Calculated properties

compound	symmetry	case	experiment	theory	remark	result
PbGeSi3	R3m	-	-	PET-OMat-S (machine-learned potential)	-	lowest optical phonon at the zone centre (negative if imaginary) 31.53 cm⁻¹
TiCsO₆Br	P312	on the lattice of CsTiO6I	-	DFT-LDA	-	calculated smallest direct gap 0.843 eV
Ta6Cu3Ag	Amm2	-	-	DFT (PBEsol)	-	volume 15.8 Å³ per atom
Ti₂Ba₃S₇	I4/mmm	at 0.5 GPa	-	optB88-vdW	-	density of states within about 0.4 eV of the Fermi level 0.242 states/eV per atom
Ni₂RuMo	C2/m	-	-	HSE06 hybrid DFT	-	calculated band gap 0.00 eV
AgLa₅S₈	I4̄	-	-	DFT (PBEsol)	-	mean electronic relative permittivity 8.890; long-wavelength refractive index (mean over directions) 2.982; birefringence (extraordinary less ordinary index) -0.042
HfSn2SiO8	Cmm2	-	-	DFT-LDA	-	mean electron effective mass 0.32 electron masses
ordered Sn₀.₅Ge₀.₂₅Si₀.₂₅	P4̄m2	-1% biaxial strain in the (001) plane	-	DFT (PBEsol)	-	volume 27.4 Å³ per atom
Ti₂HfN₂	Immm	at 5 GPa	-	HISS	without LO-TO splitting	highest zone-center phonon frequency 665 cm⁻¹
Cd₂LaMg	R3̄m	on the lattice of MgLaAg2	-	DFT (PBEsol)	-	density of states within about 0.2 eV of the Fermi level 0.535 states/eV per atom; mean Fermi velocity 5.374 10⁵ m/s; Drude plasma energy (mean over directions) 4.346 eV; Drude plasma energy (in the basal plane) 4.145 eV; resistivity times mean free path, ρλ (mean over directions) 15.09 10⁻¹⁶ Ω m²; resistivity times mean free path, ρλ (in the basal plane) 17.35 10⁻¹⁶ Ω m²
Na₂KAsO₄	I4̄2m	-	-	DFT-LDA	-	formation energy -1.92 eV per atom
InGa3Al2N6	Pmm2	-	-	PET-OMAD-S (machine-learned potential)	without LO-TO splitting	highest zone-center phonon frequency 748 cm⁻¹
In4As2PSb	I-4	+2% biaxial strain in the (001) plane	-	r2SCAN meta-GGA	-	energy relative to the unstrained cell 5.381 meV/atom; mean in-plane stress, positive in tension 1.419 GPa
WBaO₃	Pm3̄m	-	-	HSE06 hybrid DFT	-	density of states within about 0.4 eV of the Fermi level 0.279 states/eV per atom
LiTi₆As₂	P6̄2m	-	-	DFT (PBEsol)	-	formation energy -0.44 eV per atom
MoHf₂	P4/mmm	-	-	MACE-MPA-0 (machine-learned potential)	-	lowest optical phonon at the zone centre (negative if imaginary) 45.59 cm⁻¹
AuKO₂	Cmcm	-	-	r2SCAN meta-GGA	-	formation energy -0.93 eV per atom
H₂Sn₂SOI₂	Cm	-	-	rVV10	without LO-TO splitting	highest zone-center phonon frequency 3528 cm⁻¹
PdPtSr₄	P1̄	-	-	HSE06 hybrid DFT	-	volume 40.1 Å³ per atom
Li2SiSe2S	Cc	-	-	PBEsol+D3(BJ)	doubtful: it includes the strain energy of another functional's geometry	energy of mixing from Li2SiSe3 and Li2SiS3 in the Cc structure -3.120 meV/atom
antiperovskite SnBa₃O	Pm3̄m	-	volume = 32.34 Å³/atom (diffraction)	SevenNet-0 (machine-learned potential)	-	volume 33.7 Å³ per atom
Sc₂C	Fd3̄m	-	-	DFT-LDA	-	density of states within about 0.4 eV of the Fermi level 0.827 states/eV per atom
Cr2Se3S	Cm	-	-	r2SCAN+rVV10	doubtful: it relaxed to a cell whose proportions differ from the given one's by over 8%	formation energy -0.56 eV per atom
ordered Rb₀.₅K₀.₅Br	Fm3̄m	-	-	DFT-LDA	without LO-TO splitting	highest zone-center phonon frequency 97 cm⁻¹
Cs₂O	Fm3̄m	-	-	HSE06+BSE	-	binding energy of the lowest direct exciton 0.471 eV; energy of the lowest bright exciton 2.385 eV
RhIn2	Fm-3m	-	-	M06-SX	doubtful: it includes the strain energy of another functional's geometry	energy relative to the I4/mcm structure 119.6 meV/atom
HfCuP	P-6m2	-	-	HISS+SOC	without LO-TO splitting	highest zone-center phonon frequency 417 cm⁻¹
PbZrO₄	I4₁md	-	-	MACE-MPA-0 (machine-learned potential)	without LO-TO splitting	highest zone-center phonon frequency 666 cm⁻¹
Sr4GeTeI2	P2/m	+3% uniaxial strain along [100]	-	PET-OMAD-S (machine-learned potential)	-	lowest optical phonon at the zone centre (negative if imaginary) 22.98 cm⁻¹
HfAsP	P4/nmm	-	-	DFT (PBEsol)	-	bulk modulus 132 GPa
Ga₃CuAs₂Se₂	P4̄m2	at 1.5 GPa	-	DFT-LDA	-	volume 21.3 Å³ per atom
AgGeSeS2	C2/m	-1.5% biaxial strain in the (001) plane	-	HSE06+D3(BJ)	-	calculated band gap 0.00 eV